Calculated properties

Formula & Space group & System & Theory & Remark & Result & experiment \\
\hline
Cr1 N2 Zr1 & P4/mmm, #123 & - & MS2 & doubtful: it includes the strain energy of another functional's geometry & energy of formation -1.22 eV/atom & - \\
Ag5Ge2 & R-3m & -1% biaxial strain in the (10-10) plane & DFT (PBEsol) & - & strain normal to the (10-10) plane 1.568 % & - \\
Co4 Ge1 Si1 & Pmc2_1, #26 & spins ferromagnetic & r2SCAN meta-GGA & doubtful: it includes the strain energy of another functional's geometry & energy of formation -0.18 eV/atom & - \\
Al3 Ga2 In1 Sb6 & Pm, #6 & - & MACE-MPA-0 (machine-learned potential) & - & lowest optical phonon at the zone centre (negative if imaginary) 40.18 cm⁻¹ & - \\
hexagonal-diamond Ge & - & started as lonsdaleite & PET-MAD-S 1.6 (machine-learned potential) & - & volume 23.0 Å³/atom & Ge (Fd-3m): volume 22.64 Å³/atom (298 K, diffraction) \\
cubic ZrO2 & Fm-3m, #225 & - & DFT (PBEsol) & - & lattice constant a 5.067 Å; density 6.291 g/cm³; mean distance to the nearest neighbour 2.194 Å; shortest distance from Zr to its first shell of neighbours 2.194 Å; longest distance from Zr to its first shell of neighbours 2.194 Å & a = 5.07 Å (fluorite), density 5.89 g/cm³ (cubic, single crystal) \\
Hf1 O9 Pb3 Ti2 & P4mm, #99 & - & DFT (PBE) & - & energy of formation -2.36 eV/atom & - \\
C1 N4 Zr5 & I4/m, #87 & - & DFT (PBEsol) & - & energy of formation -1.80 eV/atom & - \\
Mo1 Pt2 Si3 & Pmc2_1, #26 & +2% biaxial strain in the (001) plane & r2SCAN+rVV10 & - & volume 15.0 Å³/atom & unstrained Mo1 Pt2 Si3 (Pmc21): volume 14.57 Å³/atom (293 K, diffraction) \\
Ga5AlN6 & P3m1 & +2.4% biaxial strain in the (0001) plane & GFN1-xTB (tight binding) & - & volume 13.3 Å³/atom & - \\
WRu & R-3m & - & r2SCAN meta-GGA & - & density of states within about 0.2 eV of the Fermi level 0.866 states/eV per atom; mean Fermi velocity 5.962 10⁵ m/s & - \\
Al1 Ga1 In2 O6 & R3, #146 & at 8 GPa & DFT (PBEsol) & - & calculated band gap 2.40 eV & - \\
Cu2 Ge1 O4 & I-42m, #121 & - & DFT (PBEsol) & - & calculated band gap 0.00 eV & - \\
Cd1 Cl4 Mn1 & - & 2D slab, -2% uniaxial strain in its plane, at right angles to a shortest lattice vector & PBE+U & - & largest spin moment on one atom 4.641 μB & - \\
Na2 O2 Zn1 & P2_1/c, #14 & - & vdW-DF-cx & - & energy of formation -1.54 eV/atom & Na2 O2 Zn1 (phase not stated): formation enthalpy -188 kcal/mol (298 K) \\
Cr1 Mo1 N2 & P-3m1, #164 & -1% biaxial strain in the (0001) plane & DFT (PBEsol) & - & volume 8.7 Å³/atom & - \\
Ga1 N2 Sc1 & C2/m, #12 & - & SevenNet-l3i5 (machine-learned potential) & - & energy of formation -0.99 eV/atom & - \\
Sn1 Te4 Ti1 & - & 2D slab & DFT (PBE) & - & density of states within about 0.2 eV of the Fermi level 0.457 states/eV per atom & - \\
Mn3 Ni3 P2 Sb1 & P-6, #174 & +2.4% biaxial strain in the (0001) plane, other dimensions held & DFT (PBE) & - & net moment 0.89 μB/atom & - \\
TlInS2-III & P6_3/mmc, #194 & - & DFT (PBEsol) & - & elastic constant C44 25.11 GPa; Poisson's ratio (Hill average) 0.299; longitudinal speed of sound in a polycrystal 3.584 km/s; transverse speed of sound in a polycrystal 1.921 km/s; elastic Debye temperature 223.5 K & - \\
3R-WS2 & R3m & +3.6% shear strain between [1-100] and [0001] & GW (G0W0@PBEsol) & - & calculated band gap 1.35 eV & unstrained WS2 (3R, R3m): optical gap 2.07 eV \\
As1 Mn1 Pt1 & P-62m, #189 & spins ferromagnetic & r2SCAN meta-GGA & - & net moment 1.35 μB/atom & - \\
As2 Ga3 Sb1 & Imm2, #44 & -3% biaxial strain in the (100) plane & HSE06@PBE & - & calculated band gap 0.87 eV & - \\
O4 Ti1 Zr1 & P-4m2, #115 & - & DFT (PBE) & - & calculated band gap 2.37 eV & O4 Ti1 Zr1 (alloy, Pbcn): band gap 3.65 eV (diffuse reflectance at room temperature) \\
Hf2 O7 S1 Si2 & Cm, #8 & - & PBE0@PBE & - & calculated band gap 5.67 eV & - \\
14H-SiC & P3m1 & +3% biaxial strain in the (0001) plane & DFT (PBEsol) & - & calculated smallest direct gap 2.777 eV & unstrained SiC (3C, F-43m): smallest direct gap 6.0 eV (298 K) \\
alpha-WO3 & P4/ncc, #130 & at 8 GPa & DFT (PBEsol) & - & calculated band gap 1.27 eV & WO3 (P21/c) at ambient pressure: band gap 2.8 eV (approximate) \\
Ba1 O6 Sn1 Ti2 & P4/mmm, #123 & - & MACE-MPA-0 (machine-learned potential) & without LO-TO splitting & top optical phonon 648 cm-1 & - \\
Cd1 S2 Zn1 & P3m1, #156 & - & DFT (PBE) & - & energy of formation -0.69 eV/atom & - \\
TaSe2 & - & sheet & DFT-LDA & - & density of states within about 0.2 eV of the Fermi level 0.604 states/eV per atom & - \\
B20 NiSi & P213 & +0.8% biaxial strain in the (001) plane & DFT (PBE) & - & volume 11.6 Å³/atom & unstrained NiSi (Pnma): volume 12.10 Å³/atom (diffraction) \\
C4 Nb1 Ta2 V1 & Pmm2, #25 & -2.25% uniaxial strain along [100] & PET-OMAD-S (machine-learned potential) & - & volume 10.4 Å³/atom & - \\